First-principles data

formula  space group  system  functional  result  experiment
tetragonal CaCo₂Ni₂B₄  No. 105  no spin  DFT (r2SCAN)  G-modulus 90.9 GPa; Young's modulus of elasticity 239 GPa  -
CsBa3SnCl3  Pm-3m  -  HSEsol  mean atomic volume 37.8 Å³/atom  -
rhombohedral Mg₅Au₆Sn₉  No. 160  -  DFT (r2SCAN)  formation energy -0.34 eV atom⁻¹  -
rhombohedral Sc₂CF₂  No. 166  -  DFT (r2SCAN)  mean atomic volume 13.5 Å³/atom  -
rhombohedral LaMnO₃  No. 167  -  DFT (PBE)  formation energy -2.61 eV atom⁻¹  LaMnO3 (Pnma): formation enthalpy = -1425 kJ/mol (298.15 K, experimental standard enthalpy)
2H-LiTaS2  P63/mmc  -  BEEF-vdW  net spin moment 0.00 μB/atom  -
triclinic Li₃Fe₂V₃O₈  No. 2  -  r2SCAN+U  mean atomic volume 9.4 Å³/atom  -
PtCOI2  P-1  -  r2SCAN+rVV10  net spin moment 0.00 μB/atom  -
monoclinic MnVO₄  No. 12  -  r2SCAN+U+rVV10  crystallographic density Dx 3.96 g/cm^3; energy above the lowest-energy combination of other phases 25 meV/atom  -
monoclinic Li₁₁BiO₈  No. 12  -  DFT (r2SCAN)  mean atomic volume 9.0 Å³/atom  -
tetragonal TiRh₅As  No. 123  -  DFT (r2SCAN)  crystallographic density Dx 10.33 g/cm^3; cohesive energy Ec 5.53 eV atom⁻¹; total density of states (TDOS) at EF 0.58 per eV per atom  -
rhombohedral Mg₃V₂O₅  No. 166  -  DFT (r2SCAN)  mean atomic volume 9.5 Å³/atom  -
K2SiH7  R-3m  -  DFT (PBE)  formation energy -0.14 eV atom⁻¹  -
CeRhGe2  Cmcm  -  DFT (PBE)  maximum local magnetic moment 0.54 Bohr magnetons; net magnetization 0.00 T; magnitude of the spin polarisation P at the Fermi energy 0.0 %; lowest energy among non-FM spin configurations, referenced to FM -3 meV per magnetic atom  -
rhombohedral Li₂ScPd₂As₂  No. 166  -  DFT (r2SCAN)  crystallographic density Dx 6.21 g/cm^3; cohesive energy Ec 3.87 eV atom⁻¹; total density of states (TDOS) at EF 0.27 per eV per atom  -
cubic Cs₂MnI₆  No. 225  -  DFT (PBE)  crystallographic density Dx 4.47 g/cm^3; energy above the lowest-energy combination of other phases 9 meV/atom; cohesive energy Ec 2.35 eV atom⁻¹  -
monoclinic La₂MnVO₆  No. 12  -  r2SCAN+U  crystallographic density Dx 6.39 g/cm^3; energy above the lowest-energy combination of other phases 10 meV/atom  -
rhombohedral Na₄Cr₃O₆  No. 166  -  DFT (r2SCAN)  crystallographic density Dx 3.87 g/cm^3; energy above the lowest-energy combination of other phases 39 meV/atom; cohesive energy Ec 4.52 eV atom⁻¹; total density of states (TDOS) at EF 0.03 per eV per atom  -
tetragonal Bi₄Te₂O₉Br₂  No. 99  -  r2SCAN+rVV10  crystallographic density Dx 8.20 g/cm^3; energy above the lowest-energy combination of other phases 26 meV/atom; cohesive energy Ec 3.84 eV atom⁻¹  -
rhombohedral NiCr₂GeO₆  No. 146  -  r2SCAN+U  net spin moment 0.20 μB/atom  -
β-B2O3  Cmc21  -  G0W0 with the Bethe-Salpeter equation (from r2SCAN)  lowest direct excitonic transition energy from G₀W₀ and the Bethe–Salpeter equation 11.24 eV; calculated exciton binding energy included in the optical gap 1.12 eV  -
rocksalt BaS  No. 225  -  DFT (r2SCAN)  crystallographic density Dx 4.24 g/cm^3; cohesive energy Ec 4.92 eV atom⁻¹  density = 4.25 g/cm³ (cubic, 298 K), cohesive energy = 214.6 kcal/mol (rock salt)
monoclinic BaCoMnOS₂  No. 11  -  DFT (r2SCAN)  mean atomic volume 21.0 Å³/atom  -
Mg4Au2P3  R-3m  -  DFT (r2SCAN)  mean atomic volume 20.6 Å³/atom  -
Cs2(OH)2·H2O  Imm2  -  r2SCAN+rVV10  mean atomic volume 15.6 Å³/atom  -
monoclinic Ba₂NiIrO₆  No. 12  -  DFT (PBE)  net spin moment 0.00 μB/atom  -
orthorhombic Ni₃Rh₅Pt  No. 44  -  DFT (PBEsol)  calculated bandgap 0.00 eV  -
Ba2InO3Cl  P4/nmm  -  DFT (PBE)  net spin moment 0.00 μB/atom  -
Li2MgSi  F-43m  -  DFT (r2SCAN)  crystallographic density Dx 1.71 g/cm^3; cohesive energy Ec 2.65 eV atom⁻¹  -
orthorhombic CsCuHfS₃  No. 63  -  hybrid DFT (HSE06)  calculated Eg^dir 1.67 eV  band gap = 1.7 eV (powder, diffuse reflectance)
rhombohedral CsGeCl₃  No. 160  -  a fit to the RPA's screening (on r2SCAN's bands)  screening parameter μ 1.17 Å⁻¹  -
NaLaSe2  R-3m  -  hybrid DFT (HSE06)  calculated bandgap 2.81 eV  -